Computed values

When ZrCa6S8 (Fm-3m, no. 225) is calculated with DFT-PBEsol (remark: without LO-TO splitting), the highest optical phonon frequency at Γ is 299 cm⁻¹.
We ran rSCAN on ordered Ba0.5Sr0.5Ga (P4/mmm, no. 123) and found that its electronic DOS in a window of about ±0.2 eV centered on the Fermi energy is 0.557 states/eV per atom and its avg. Fermi velocity vF is 5.890 10⁵ m/s.
We ran DFT (r2SCAN) on RuGe (Pm-3m, no. 221) (remark: doubtful: differences from other cells or methods may come from unequal k-meshes, smearings or other settings) and found that its linear CTE α_avg (300 K) is 9.134 ppm/°C and its Grüneisen constant γ at 300 K is 2.301.
When YSF (P63/mmc) is measured, the volume is 19.75 Å³/atom (diffraction). When YSF (P63mc, no. 186) is calculated with SCAN+rVV10, the cell volume per atom is 19.0 Å³ per atom.
When AlBAs2 (R3m) (-1% uniaxial strain along [1-100]) is calculated with DFT (r2SCAN), the lowest zone-centre optic mode frequency (negative when imaginary) is 95.31 cm⁻¹.
We ran DFT-PBEsol on Nb2HfN (P4/nmm, no. 129) (remark: without LO-TO splitting) and found that its highest optical phonon frequency at Γ is 568 cm⁻¹.
We ran BEEF-vdW on SnInLaCa (F-43m, no. 216) and found that its lowest zone-centre optic mode frequency (negative when imaginary) is 94.35 cm⁻¹.
When MgPb2Se2Te (Immm, no. 71) is calculated with SevenNet-0 (machine-learned potential), the cell volume per atom is 28.4 Å³ per atom.
As measured, unstrained TeO3 (R-3c) has a volume of 11.27 Å³/atom (diffraction). We ran MACE-MPA-0 (machine-learned potential) on β-TeO3 (+3% uniaxial strain along [0001]) and found that its cell volume per atom is 12.2 Å³ per atom.
We ran DFT (r2SCAN) on ordered Na0.5Li1.5ZrSe3 (C2, no. 5) and found that its average bond length from Na to its 6 closest atoms is 2.881 Å and its average bond length from Li to its 6 closest atoms is 2.821 Å.
When Nb2VCuAu (I4mm) is calculated with r2SCAN+SOC (remark: doubtful: it includes the strain energy of another functional's geometry), the excess enthalpy over a mechanical mixture of I4/mmm Nb2VAu2 and I4/mmm Nb2VCu2 is -23.28 meV atom⁻¹.
When Sr2AlNbO6 (Fm-3m) is calculated with LC-ωPBE, the theoretical minimum direct energy gap is 10.11 eV.
We ran hybrid DFT (HSE06) on Y2SbSe (P4/mmm, no. 123) and found that its Debye temperature derived from elastic moduli is 304.6 K.
When ZnPtCoTa (I-4m2, no. 119) is calculated with DFT-PBEsol, the electronic DOS in a window of about ±0.2 eV centered on the Fermi energy is 0.409 states/eV per atom, the avg. Fermi velocity vF is 2.444 10⁵ m/s, the VRH shear modulus G is 70.51 GPa, the E_VRH is 192.4 GPa, the elastic modulus C11 is 265.2 GPa and the elastic modulus C12 is 231.1 GPa.
We ran DFT-PBEsol on ordered Zr1.5Ti0.5N2O (Cm, no. 8) (remark: doubtful) and found that its directionally averaged hole effective mass (harmonic mean) is 1.868 m_0.
When Ga2AlPt9 (P-3m1, no. 164) is calculated with AM05, the cell volume per atom is 14.5 Å³ per atom.